Simulation summary

Formula & Space group & System & Theory & Result & experiment \\
\hline
O₂Po & Fm3̄m & - & r2SCAN+rVV10 & cell volume per atom 13.4 A^3/atom & volume 15.33 Å³/atom (diffraction) \\
CoKO₂ & I4̄2d & - & r2SCAN+U & ΔEf -1.39 eV/atom & - \\
SiGe on Ge7Sn at −2% strain, with Si–Si pairs & - & - & DFT-PBEsol & abs(ε_barrier) 2.03 % & - \\
Heusler InLuPd₂ & - & - & DFT-r2SCAN & D_calc 11.29 g cm⁻³; energy relative to competing phases -50 meV/atom; E_coh 4.62 eV/atom; total density of states (TDOS) at EF 0.43 per eV per atom & - \\
rhombohedral BiI₃ & R3̄ & - & optB86b-vdW & cell volume per atom 42.7 A^3/atom & volume 42.23 Å³/atom (diffraction) \\
SrAl2S4 & I4/m & - & DFT-HSE06 & calculated band-gap energy 4.59 eV & - \\
HISr & P4/nmm & - & vdW-DF3-opt2 & calculated band-gap energy 3.04 eV & - \\
AuBa₃H₅ & Cmcm & - & DFT-r2SCAN & D_calc 5.42 g cm⁻³; E_coh 2.96 eV/atom & - \\
(0001) Hf₆N₁₂Ti₅ surface & R3̄m & - & DFT-r2SCAN & work function 6.67 eV & - \\
F₈PbTh & P4̄ & - & PET-MAD, harmonic (on a structure that the potential relaxed and DFT didn't) & lowest Γ-point optical phonon frequency from a machine-learned potential (negative if imaginary) 105 1/cm; maximum phonon frequency at Γ from a machine-learned interatomic potential (no NAC) 580 1/cm; lowest phonon frequency at cell-doubling wavevectors from a machine-learning potential (negative if imaginary) 59 1/cm; most negative phonon frequency (MLIP, 0 if no imaginary modes) 0 1/cm; maximum phonon frequency (machine-learning potential) 580 1/cm; MLIP-predicted mean phonon wavenumber 249 1/cm & - \\
(112) GaPPd₅ surface & P4/mmm & - & DFT-r2SCAN & surface energy σ 1.41 J/m2 & - \\
(311) NiSi₂ surface & Fm3̄m & no spin & r2SCAN+rVV10 & work function 5.03 eV & NiSi2 (Fm-3m): work function 5.03 eV \\